DFT results

As measured, KNbF6 (P-4c2) has a volume of 16.85 Å³/atom (diffraction). When tetragonal KNbF₆ (#132) is calculated with DFT (r2SCAN), the volume is 16.7 Å³ per atom.
When monoclinic ScTa(PO₄)₂(SO₄) (#9) is calculated with DFT (r2SCAN), the volume is 14.6 Å³ per atom.
We ran r2SCAN+rVV10 on TlTmIn2Cl6 (R-3) and found that its volume is 30.9 Å³ per atom.
When C15H16N2O2 (P-1) is calculated with r2SCAN+rVV10, the volume is 9.1 Å³ per atom.
As measured, Fe3Pt (Pm-3m) has a volume of 14.49 Å³/atom (diffraction). We ran DFT (r2SCAN) on cubic Fe₃Pt (#223) and found that its volume is 13.2 Å³ per atom.
We ran DFT (r2SCAN) on Rb2LaSmO4 (P2/m) and found that its volume is 19.0 Å³ per atom.
We ran r2SCAN+U on monoclinic CaBiFeO₅ (#14) and found that its volume is 15.3 Å³ per atom.
When Fe4Rh5Pt (P4/mmm) is calculated with DFT (r2SCAN), the volume is 13.7 Å³ per atom.
We ran DFT (r2SCAN) on monoclinic CaBi(BF₄)F₆ (#14) and found that its volume is 13.9 Å³ per atom.
When tetragonal MgMoNi₁₄ (#123) is calculated with DFT (r2SCAN), the volume is 11.1 Å³ per atom.
When Fr3Co2Cl8 (R-3m) is calculated with r2SCAN+U+rVV10, the volume is 32.7 Å³ per atom.
When tetragonal Ti₃Fe₂Ru (#123) is calculated with DFT (r2SCAN), the volume is 13.5 Å³ per atom.
When rhombohedral Sr₂Pd₆SnAs (#166) is calculated with DFT (r2SCAN), the volume is 22.3 Å³ per atom.
When tetragonal ordered Mg₀.₅Zn₀.₅Te (#122) is calculated with r2SCAN+rVV10, the volume is 30.7 Å³ per atom.
When monoclinic YBiFe₆(BO₃)₈ (#3) is calculated with r2SCAN+U, the volume is 10.1 Å³ per atom.
When tetragonal ScHf₂Zr₄Ti (#123) is calculated with DFT (r2SCAN), the volume is 22.4 Å³ per atom.